Computed values

UAu2B2C (I4/mmm) by MACE-MPA-0 (machine-learned potential) → volume 13.5 Å³ per atom
Cu4ZnHgSn2Se6Te2 (No. 8) by r2SCAN → volume 25.3 Å³ per atom
BaSr3Au4Pb4 (No. 12) by SevenNet-l3i5 (machine-learned potential) → volume 30.9 Å³ per atom
C18H12N2O2 (No. 2) by rVV10 → volume 9.4 Å³ per atom [lab value: volume 9.83 Å³/atom (diffraction)]
ordered Mo0.5W0.5B2 (No. 166), R-3m ordering, 0% unlike pairs by r2SCAN → volume 9.1 Å³ per atom
CeNiPb (No. 194) by r2SCAN → volume 22.7 Å³ per atom
AgAlSe2 (No. 8) by r2SCAN → volume 25.1 Å³ per atom [lab value: AgAlSe2 (I-42d): volume 23.83 Å³/atom (diffraction)]
GaAsS4 (No. 82) by PET-OMat-S (machine-learned potential) → volume 25.7 Å³ per atom